Calculated properties

[DFT (r2SCAN)] BaNiO₂ (Cmcm, No. 63), +1.6% biaxial strain in the (100) plane: volume = 16.1 Å³ per atom [experimental value: unstrained BaNiO2 (Cmcm): volume = 15.58 Å³/atom (diffraction)]
[GLLB-SC] CdSnSeTe (P63mc): mean electron mass = 0.13 electron masses
[DFT (PBEsol)] Sr₄Bi₂S (I4/mmm, No. 139): mean electron mass = 0.05 electron masses
[SevenNet-0 (machine-learned potential)] Cs₂IrCl₂Br₄ (I4/mmm, No. 139): bulk modulus = 10 GPa
[HISS] C₂H₅N₃O₃ (Cc, No. 9), at 4 GPa: computed smallest direct gap = 5.261 eV
[DFT (PBEsol)] Ti2V2C3N (R-3m): density of states within about 0.2 eV of the Fermi level = 0.440 states/eV per atom, shear modulus (Hill average) = 214.8 GPa, Young's modulus (Hill average) = 522.2 GPa, elastic constant C11 = 583.5 GPa, elastic constant C12 = 145.5 GPa, elastic constant C13 = 186.1 GPa [experimental value: Ti2V2C3N (alloy, Fm-3m): Young's modulus = 450 GPa (sound velocity)]
[PBEsol+SOC] Fe₃RhSi₄ (R3, No. 146): net moment = 0.17 μB per atom
[GW (G₀W₀@PBEsol)] SrYF₅ (P4/mmm, No. 123): computed smallest direct gap = 9.867 eV
[r2SCAN+D3(BJ)] Al₆Sn₅ (R3̄c, No. 167): computed band gap = 0.35 eV
[DFT (LDA)] HfTaV₂Ge₂ (P4mm, No. 99): energy of formation = -0.55 eV per atom
[DFT (PBEsol)] InCuAl₂O₄ (P6̄m2, No. 187), -2.25% uniaxial strain along [11-20], other dimensions held (remark: doubtful: the gap is so narrow that the bands may be crossed or inverted): computed band gap = 0.02 eV
[DFT (PBEsol)] Sc₄CGa₂ (I4/mmm, No. 139), on the lattice of Y4CGa2: elastic constant C44 = 9.93 GPa, Poisson's ratio (Hill average) = 0.085, longitudinal speed of sound in a polycrystal = 3.442 km/s, transverse speed of sound in a polycrystal = 2.317 km/s, elastic Debye temperature = 263.6 K
[RPA@r2SCAN] InAlBP₃ (Imm2, No. 44): energy of formation = -0.25 eV per atom
[rVV10] C₂₀H₂₀AsF₆O₄S₁₂ (P1̄, No. 2), at 1 GPa: lattice constant a = 5.401 Å, lattice constant b = 9.208 Å, lattice constant c = 15.64 Å, density = 2.111 g/cm³, mean distance to the nearest neighbour = 1.352 Å, shortest distance from H to its first shell of neighbours = 1.092 Å [experimental value: C20H20AsF6O4S12 (P-1): a = 5.752, b = 9.428, c = 15.874 Å (single crystal, 293 K, single-crystal X-ray diffraction, on the paper's own axes)]
[PET-MAD-S 1.6 (machine-learned potential)] H-type lanthanum disilicate (P1̄, No. 2), +1.5% uniaxial strain along [010]: energy relative to the unstrained cell = 1.243 meV/atom, uniaxial stress, positive in tension = 1.980 GPa
[r2SCAN+D3(BJ)] B₂Cl₃I₃ (P6̄, No. 174): energy of formation = -0.74 eV per atom
[DFT (PBEsol)] InGaBi₂ (C2/m, No. 12), +2.4% biaxial strain in the (001) plane: volume = 27.7 Å³ per atom
[DFT (r2SCAN)] Heusler UNi₂In, +2.4% biaxial strain in the (001) plane: volume = 17.0 Å³ per atom
[PET-OMat-S (machine-learned potential)] Ca₂NiPdO₆ (R3, No. 146): volume = 12.3 Å³ per atom
[DFT (PBEsol)] WPt₂Co (Cmcm, No. 63): density of states within about 0.2 eV of the Fermi level = 0.896 states/eV per atom, spin polarisation near the Fermi level = -34.66 %, largest spin moment on one atom = 0.413 μB, magnetocrystalline anisotropy (positive for an easy axis) = -0.071 meV/atom, magnetocrystalline anisotropy per volume (positive for an easy axis) = -0.822 MJ/m³, orbital moment of the most magnetic element = 0.014 μB
[DFT (PBEsol)] BaBi₂S₄ (Cmcm, No. 63), on the lattice of SrBi2S4: onset of strong absorption (10 per μm) = 1.918 eV, reflectance at 589 nm = 42.68 %, refractive index at 589 nm = 4.598, refractive index at 193 nm = 1.513, extinction coefficient at 193 nm = 1.789
[SevenNet-l3i5 (machine-learned potential)] CuNi₃Au₃In₃ (P3m1, No. 156): shear modulus (Hill average) = 22.91 GPa, Young's modulus (Hill average) = 63.94 GPa, elastic constant C11 = 129.8 GPa, elastic constant C12 = 95.75 GPa, elastic constant C13 = 72.05 GPa, elastic constant C33 = 183.0 GPa
[DFT (PBEsol)] VCu6In (P4/mmm) (remark: not the ground state): volume = 12.8 Å³ per atom
[hybrid DFT (HSE06)] YPd (Cmcm, No. 63): transverse speed of sound in a polycrystal = 1.970 km/s, elastic Debye temperature = 233.7 K
[DFT (PBEsol)] ZrMnIrGe (F4̄3m, No. 216): elastic constant C44 = 68.98 GPa, Poisson's ratio (Hill average) = 0.341, longitudinal speed of sound in a polycrystal = 5.234 km/s, transverse speed of sound in a polycrystal = 2.569 km/s, elastic Debye temperature = 351.6 K
[MACE-MPA-0+D3(BJ) (machine-learned potential)] nitrogen (Immm, No. 71): volume = 23.2 Å³ per atom
[r2SCAN+SOC] yttrium monocarbide (P6₃/mmc, No. 194): volume = 16.7 Å³ per atom
[TASK] antimony(III) chloride (Ama2, No. 40): computed band gap = 4.16 eV
[MACE-MPA-0 (machine-learned potential)] Ti2TaMn3 (P4/mmm): energy of formation = -0.31 eV per atom
[DFT (r2SCAN)] Ru₈Si (I4/mmm, No. 139): lattice constant a = 8.014 Å, lattice constant c = 3.776 Å, density = 11.46 g/cm³, mean distance to the nearest neighbour = 2.613 Å, shortest distance from Ru to its first shell of neighbours = 2.597 Å, longest distance from Ru to its first shell of neighbours = 2.736 Å
[MACE-MPA-0 (machine-learned potential)] Mn₂CuSnS₄ (I4̄2m, No. 121): volume = 22.2 Å³ per atom
[Tersoff (force field)] Si₅C (P2/m, No. 10), -1.5% biaxial strain in the (001) plane: energy relative to the unstrained cell = 6.527 meV/atom, mean in-plane stress, positive in tension = -4.378 GPa